crystal & symmetry & case & functional & result & lab value \\
\hline
Co1 Ni1 O2 & R-3m & -2.4% biaxial strain parallel to (11-20) & rigid-ion Morse (force field) & volume 9 Å³ per atom & - \\
Ga2SeS & - & sheet, +1.5% biaxial strain in its plane & GGA-PBE & energy relative to the unstrained cell 3.552 meV/atom; mean in-plane stress, positive in tension 1.288 N/m & - \\
T′-La-438 & - & -1% biaxial strain parallel to (001) & CHGNet 0.3.0 (machine-learned potential) & energy relative to the unstrained cell 2.134 meV/atom; mean in-plane stress, positive in tension -2.695 GPa & - \\
Ga2InN3 & P-3m1 & -2% uniaxial strain along [11-20] & HSE06@PBE & theoretical smallest direct gap 2.111 eV & - \\
In1 N4 Sc1 Y2 & I4/mmm & -2% biaxial strain parallel to (110) & revPBE & theoretical smallest direct gap 0.679 eV & - \\
Fe1 Mn1 Ni9 Pt1 & P4mm & +2% biaxial strain parallel to (110) & GGA-PBE & lattice constant a 3.607 Å; lattice constant c 10.99 Å; density 9.691 g/cm³; mean distance to the nearest neighbour 2.510 Å; shortest distance from Fe to its first shell of neighbours 2.510 Å; longest distance from Fe to its first shell of neighbours 2.591 Å & - \\
rock-salt rubidium hydride & Fm-3m & - & rev-vdW-DF2 & shear modulus (Hill average) 9.71 GPa; Young's modulus (Hill average) 23.12 GPa; elastic constant C11 29.53 GPa; elastic constant C12 3.92 GPa; elastic constant C44 8.06 GPa & - \\
nickelous oxide & - & ultrathin sheet, uniaxial ΔL/L0 = -0.8% along the in-plane direction orthogonal to a shortest lattice vector & GGA-PBE & mean distance to the nearest neighbour 1.914 Å; height between the outermost atoms 0.000 Å; shortest distance from O to its first shell of neighbours 1.914 Å; longest distance from O to its first shell of neighbours 1.914 Å; transverse strain in the plane 0.418 % & - \\
Al2 C3 Zr5 & R-3m & -4.5% biaxial strain parallel to (0001) & GGA-PBEsol & lattice constant a 3.154 Å; lattice constant c 52.97 Å; density 5.963 g/cm³; mean distance to the nearest neighbour 2.389 Å; shortest distance from Zr to its first shell of neighbours 2.197 Å; longest distance from Zr to its first shell of neighbours 2.315 Å & - \\
C5 Ge3 Pb2 & C2 & - & GGA-PBEsol & theoretical smallest direct gap 1.256 eV & - \\
defect chalcopyrite CdGa2Se4 & I-4 & -3% biaxial strain in the (001) plane & r²SCAN & lattice constant a 5.638 Å; lattice constant c 11.18 Å; density 5.306 g/cm³; mean distance to the nearest neighbour 2.447 Å; shortest distance from Cd to its first shell of neighbours 2.633 Å; longest distance from Cd to its first shell of neighbours 2.633 Å & unstrained CdGa2Se4 (I-4): a = 5.743, c = 10.756 Å (structure refinement); unstrained CdGa2Se4 (defect chalcopyrite, I-4): density = 5.32 g/cm³ \\
HfZrSn2Te8 & - & sheet, -0.75% biaxial strain in its plane & r²SCAN & density of states within about 0.2 eV of the Fermi level 0.286 states/eV per atom; energy relative to the unstrained cell 1.150 meV/atom; mean in-plane stress, positive in tension -0.451 N/m & - \\
Co2 Ni2 Si5 Ti3 & Pmm2 & - & GGA-PBE & energy of formation -0.6 eV per atom & - \\
C1 N1 Ta1 Zr1 & R3m & - & GGA-PBE & lattice constant a 3.210 Å; lattice constant c 15.81 Å; density 10.53 g/cm³; mean distance to the nearest neighbour 2.242 Å & - \\
Al1 Bi2 O6 Ti1 & P4/mmm & at 1.5 gigapascals & GGA-PBEsol & density of states within about 0.2 eV of the Fermi level 0.276 states/eV per atom & - \\
bronze-phase titanium(IV) oxide & - & at 4 gigapascals & PET-OMat-S (machine-learned potential) & lowest optical phonon at the zone centre (negative if imaginary) 119.3 cm⁻¹ & - \\